optB86b-vdW gives tetragonal MoPt2 intermetallic (I4/mmm) (lattice parameters set to TaPt2 values) a mean Fermi velocity of 2.133 10⁵ m/s.
BEEF-vdW predicts that Y2C electride (under biaxial strain of +0.8% in the (0001) plane) has a volume of 23.2 Å³ per atom. As measured, unstrained Y2C (R-3m) has a volume of 22.71 Å³/atom (diffraction).